Computed values

Experiment gives ZrSe3 (P21/m) a band gap of 1.1 eV (single crystal, 295 K, optical absorption).
Task: estimate the CAM-B3LYP result for ZrSe$_{3}$ [P2$_{1}$/m, #11] (geometry from r2SCAN plus rVV10 nonlocal correlation).
Answer: computed electronic band gap 3.66 eV

Q: What does r2SCAN+D4 give for Er-211 (BaEr$_{2}$CuO$_{5}$) (remark: in its own antiferromagnetic order; 4f moments left out)?
A: The magnetic moment is 0.00 μ_B/atom.

Experiment gives Re2P (Pnma) a bulk modulus of 304 GPa (powder).
Q: What does PBE0 give for Re$_{2}$P [Pnma, #62]?
A: The bulk modulus B is 342 GPa.

Measurements on CsCeCdSe3 (Cmcm) find a band gap of 2.4 eV (orthorhombic).
Q: What does B3LYP give for CsCeCdSe3 [Cmcm]?
A: The computed electronic band gap is 3.29 eV.

Measurements on Cs4PbBr6 (R-3c) find a volume of 42.74 Å³/atom (293 K, diffraction).
Task: estimate the PBE0 result for zero-dimensional perovskite Cs$_{4}$PbBr$_{6}$ [R-3c, #167].
Answer: V/N 44.7 Å^3/atom

Measurements on GeP (C2/m) find a volume of 20.75 Å³/atom (90 K, diffraction).
Q: What does r²SCAN give for monoclinic GeP?
A: The V/N is 22.9 Å^3/atom.

In experiments on Ba2ZnV2O8 (P21/c), the volume is 15.12 Å³/atom (diffraction).
Task: estimate the BLYP result for Ba$_{2}$ZnV$_{2}$O$_{8}$ [P2$_{1}$/c, #14].
Answer: V/N 16.6 Å^3/atom

Task: estimate the r²SCAN result for B2 ScRh [Pm-3m].
Answer: cohesive energy 5.80 eV atom⁻¹